When Ti₃SiO₈ in P2/m, No. 10 is calculated with GFN1-xTB (tight binding), the hole mass (harmonic mean over directions) is 0.931 m_e.
We ran DFT (PBEsol) on CuIn2 in C2/m and found that its formation energy is 0.1 eV/atom.
We ran rev-vdW-DF2 on ReMo₂TaS₈ in Pmm2, No. 25 (-1% (010) biaxial strain) and found that its volume is 18 Å³/atom.
When Ga₂PAs in Cm, No. 8 is calculated with DFT (PBEsol), the computed band gap is 0.9 eV. As measured, GaP0.5As0.5 (alloy, F-43m) has a band gap of 2.05 eV.
We ran PET-OMat-S (machine-learned potential) on Nb4VN5 in C2/m (remark: not the ground state) and found that its lowest optical phonon at the zone centre (negative if imaginary) is -153.2 cm⁻¹.
We ran PET-OMat-S (machine-learned potential) on collapsed tetragonal calcium iron arsenide (-1.6% (110) biaxial strain) and found that its energy relative to the unstrained cell is 4.436 meV/atom and its mean in-plane stress, positive in tension is -2.801 GPa.
We ran DFT (PBEsol) on GaSc₄N₅ in R3̄m, No. 166 and found that its shear modulus (Hill average) is 133.8 GPa, its Young's modulus (Hill average) is 332.4 GPa, its elastic constant C11 is 424.9 GPa, its elastic constant C12 is 124.8 GPa and its elastic constant C13 is 100.8 GPa.
When zinc blende gallium monoarsenide in F4̄3m, No. 216 (-2.4% biaxial strain parallel to (001), zero out-of-plane strain) is calculated with PET-OMat-S (machine-learned potential), the energy relative to the unstrained cell is 12.54 meV/atom and the mean in-plane stress, positive in tension is -3.696 GPa.
When SnZr₅N₆ in C2/m, No. 12 is calculated with DFT (LDA) (remark: doubtful: it includes the strain energy of another functional's geometry), the formation energy is -1.9 eV/atom.
We ran PET-MAD-S 1.6 (machine-learned potential) on Pb₄SeTe₃ in R3̄m, No. 166 (uniaxial ε_[112̄0] = +3%, ε_⊥ = 0) and found that its energy relative to the unstrained cell is 6.038 meV/atom and its uniaxial stress, positive in tension is 1.863 GPa.
We ran DFT (PBE) on MnNiAgCd in P4mm and found that its net magnetic moment is 1.0 μB/atom.
We ran DFT (PBEsol) on CoNiAl2 in R3m (remark: doubtful) and found that its mean distance to the nearest neighbour is 2.429 Å.
When Cd₂ZnSe₂Te in P3m1, No. 156 is calculated with DFT (PBE) (remark: without LO-TO splitting), the highest zone-center phonon frequency is 205 cm-1.
We ran DFT (PBEsol) on a sheet of ZrSnSe4 (+1% uniaxial strain in its plane, at right angles to a shortest lattice vector) and found that its computed band gap is 0.0 eV.
When GeSn in Fm-3m is calculated with GFN1-xTB (tight binding), the bulk modulus is 95 GPa.
We ran DFT (PBEsol) on WTiO₅ in Amm2, No. 38 (-3.6% (001) biaxial strain) and found that its longest distance from O to its first shell of neighbours is 2.109 Å and its strain normal to the (001) plane is 3.502 %.
We ran DFT (PBE) on WMo3Ir2Pt2 in Pmm2 and found that its density of states within about 0.2 eV of the Fermi level is 0.524 states/eV per atom.
We ran DFT (PBE) on PtHfSi in F4̄3m, No. 216 (+2% biaxial strain parallel to (110), zero out-of-plane strain) and found that its lowest optical phonon at the zone centre (negative if imaginary) is 161.3 cm⁻¹, its mean electronic relative permittivity is 16.19 and its long-wavelength refractive index (mean over directions) is 4.024.
When Mg2SiO4 in Fd-3m (-1.6% uniaxial strain along [110]) is calculated with HSE06@PBE, the computed smallest direct gap is 7.004 eV. In the lab, unstrained Mg2SiO4 (forsterite, Pnma) shows a band gap of 7.8 eV.
We ran DFT (PBEsol) on ZnMgO₂ in P3m1, No. 156 and found that its energy relative to the P4mm structure is 3.03 meV/atom.
When ZrCaO₂S in P4/mmm, No. 123 is calculated with revPBE (remark: doubtful: it includes the strain energy of another functional's geometry), the formation energy is -2.5 eV/atom.
We ran r²SCAN+rVV10 on Cs2O in Pnnm (remark: doubtful: it includes the strain energy of another functional's geometry) and found that its formation energy is -1.2 eV/atom. Measurements on Cs2O (hexagonal, R-3m) find a formation enthalpy of -346 kJ/mol (298 K).
We ran DFT (PBEsol) on BaCu2S2 in I4/mmm (+2% uniaxial strain along [100]) and found that its lowest optical phonon at the zone centre (negative if imaginary) is 74.08 cm⁻¹.
We ran rigid-ion Morse (force field) on Cu2ZnSnO4 in P-3m1 and found that its volume is 13 Å³/atom.
We ran DFT (PBEsol) on Ta₃Ti in R3̄m, No. 166 and found that its computed band gap is 0.0 eV.
When FeB-type lanthanum monosilicide (under 1 GPa) is calculated with DFT (PBEsol), the density of states within about 0.2 eV of the Fermi level is 0.887 states/eV per atom and the melting point is 1749 K. Measurements on LaSi (Pnma) at ambient pressure find a melting point of 1893 K (polycrystal, differential thermal analysis).
When Mg₂Cd₆S₃Se₅ in R3m, No. 160 is calculated with PET-OMAD-S (machine-learned potential), the shear modulus (Hill average) is 34.14 GPa, the Young's modulus (Hill average) is 88.23 GPa, the elastic constant C11 is 114.3 GPa, the elastic constant C12 is 46.65 GPa, the elastic constant C13 is 50.62 GPa and the elastic constant C33 is 111.8 GPa.
We ran DFT (LDA) on Al₄In₂N₅Sb in P3m1, No. 156 (+2% biaxial strain parallel to (0001), zero out-of-plane strain) and found that its density of states within about 0.4 eV of the Fermi level is 0.124 states/eV per atom, its energy relative to the unstrained cell is 11.49 meV/atom and its mean in-plane stress, positive in tension is 6.253 GPa.
We ran GFN1-xTB (tight binding) on rock-salt SiC in Fm-3m and found that its energy relative to the R3m structure is 830.0 meV/atom.
We ran r²SCAN+rVV10 on Sb₂Se₂Te in R3m, No. 160 (cell parameters taken from Ga₂Se₂Te) and found that its density of states within about 0.2 eV of the Fermi level is 0.184 states/eV per atom.
When CoNi2Si6 in P-3m1 is calculated with DFT (PBE), the volume is 13 Å³/atom.
When hafnium germanate in R3̄m, No. 166 is calculated with DFT (PBEsol) (remark: doubtful), the computed smallest direct gap is 2.107 eV.